formula	space group	system	measured	functional	remark	result
Fr2KScCl6	Fm-3m, No. 225	-	-	TPSSh	-	onset of strong absorption (10 per μm) 5.488 eV; reflectance at 589 nm 6.901 %; refractive index at 589 nm 1.713; extinction coefficient at 589 nm 0.000; refractive index at 193 nm 1.617; extinction coefficient at 193 nm 0.007
ZnBi2	P-3m1, No. 164	[1-100], [0001] shear strain component = +3.6%	-	TPSS	-	mean Fermi velocity 7.160 10⁵ m/s
Fe3CoMnNi	P4mm	on the lattice of Fe3CoPdNi	-	DFT (PBEsol)	-	density of states within about 0.2 eV of the Fermi level 1.289 states/eV per atom; spin polarisation near the Fermi level -28.09 %; largest spin moment on one atom 2.801 μB
SnSbSe2	P21/m, No. 11	(001) biaxial strain, ε_∥ = -1.5%, ε_⊥ = 0	-	SevenNet-l3i5 (machine-learned potential)	-	energy relative to the unstrained cell 1.218 meV/atom; mean in-plane stress, positive in tension -0.477 GPa
cubic perovskite CaRuO3	-	-	-	DFT (r2SCAN)	-	formation energy -1.93 eV/atom
LaTa2Si2C	P4/mmm, No. 123	-	-	vdW-DF2	-	density of states within about 0.2 eV of the Fermi level 0.606 states/eV per atom
RbIF	I4/mmm, No. 139	-	-	DFT (LDA)	-	mean electron effective mass 0.64 m_e
Pd5Ni	P-62m, No. 189	-	-	hybrid DFT (HSE06)	-	formation energy -0.10 eV/atom
Hg3PbS2Se2	Cmm2, No. 35	-	-	hybrid DFT (HSE06)	-	calculated band gap 1.07 eV
WAlO4	Cmmm, No. 65	-	WAlO4 (C2/m): volume 9.78 Å³/atom (diffraction)	DFT (r2SCAN)	-	volume 9.9 Å³/atom
TaNbPd3	P4mm	on the lattice of TaNbNi3	-	vdW-DF-C09	-	calculated band gap 0.00 eV
LaAlP2O6	R-3m, No. 166	10 GPa	-	QSGW	doubtful: the k-points may have missed a band edge, or a crossing of bands	calculated band gap 6.26 eV
Li2TaBiO6	R3, No. 146	-	-	DD-RSH-CAM	-	calculated band gap 3.76 eV
ZnIn2Se4	R3m, No. 160	+1% (0001) biaxial strain	-	r2SCAN+D3(BJ)	-	energy relative to the unstrained cell 1.722 meV/atom; mean in-plane stress, positive in tension 1.108 GPa
VPtSe3Te	Cm, No. 8	+3% (100) biaxial strain	-	r2SCAN+D3(BJ)	-	volume 22.5 Å³/atom
SrMoPO2	P4/mmm, No. 123	4 GPa	-	PBEsol+DMFT	-	largest lasting moment of a d shell in the paramagnet 0.176 μB; largest instantaneous moment of a d shell 1.714 μB; mass enhancement of the quasiparticles 1.143
ordered RbAlSe1.5S0.5	P1, No. 1	3 GPa	-	hybrid DFT (HSE06)	-	calculated smallest direct gap 4.128 eV
Cr4Zn2CAs	P-3m1, No. 164	-	-	hybrid DFT (HSE06)	doubtful: the cell isn't fully relaxed	volume 14.3 Å³/atom
ZrSn2PtS8	P3m1, No. 156	-	-	RS-DDH	-	calculated band gap 1.27 eV
H8NC3Cl	P21/c, No. 14	-	volume 9.42 Å³/atom (296 K, diffraction)	MACE-MPA-0 (machine-learned potential)	-	volume 10.5 Å³/atom
YNi4B	P6/mmm, No. 191	(0001) biaxial strain, ε_∥ = +1%, ε_⊥ = 0	unstrained YNi4B (P6/mmm): band gap 0 eV (a metal, no gap)	DFT (PBEsol)	-	calculated band gap 0.00 eV
MgInSnSb	P4mm	+1.5% uniaxial strain along [001]	-	DFT (r2SCAN)	-	volume 25.8 Å³/atom
Eu2Y4FeCu	Pmc21, No. 26	-	-	PBE+U	-	formation energy 0.06 eV/atom
La6InPb2	P-62m, No. 189	-	-	PET-OMat-S (machine-learned potential)	without LO-TO splitting	highest zone-center phonon frequency 131 cm-1
Cu5Al4	I4/mmm, No. 139	ε = -3% along [100], all other strain components zero	-	EAM (force field)	-	energy relative to the unstrained cell 11.19 meV/atom; uniaxial stress, positive in tension -9.737 GPa
GaAl4N2P3	I-4m2	-	-	hybrid DFT (HSE06)	-	calculated smallest direct gap 0.603 eV
Ga6AlAsSb6	R3m, No. 160	-1% (0001) biaxial strain	-	PET-OMAD-S (machine-learned potential)	-	energy relative to the unstrained cell 1.889 meV/atom; mean in-plane stress, positive in tension -1.120 GPa
CaYPt2Ga	Imm2, No. 44	-	-	HISS	-	volume 20.9 Å³/atom
Ga3PBiSb	P3m1	-	-	PET-OMat-S (machine-learned potential)	-	elastic constant C44 23.87 GPa; Poisson's ratio (Hill average) 0.263; longitudinal speed of sound in a polycrystal 3.768 km/s; transverse speed of sound in a polycrystal 2.137 km/s; elastic Debye temperature 232.8 K
C14H8Se2	P21/c	-	-	r2SCAN+D3(BJ)	-	formation energy 0.04 eV/atom
YNi3Si2	P6/mmm	-	-	DFT (r2SCAN)	-	lattice constant a 5.159 Å; lattice constant c 3.576 Å; density 6.469 g/cm³; mean distance to the nearest neighbour 2.436 Å
C2Si3	Imma, No. 74	1.5 GPa	-	GFN1-xTB (tight binding)	doubtful: it relaxed to a cell whose proportions differ from the given one's by over 8%	density of states within about 0.2 eV of the Fermi level 0.209 states/eV per atom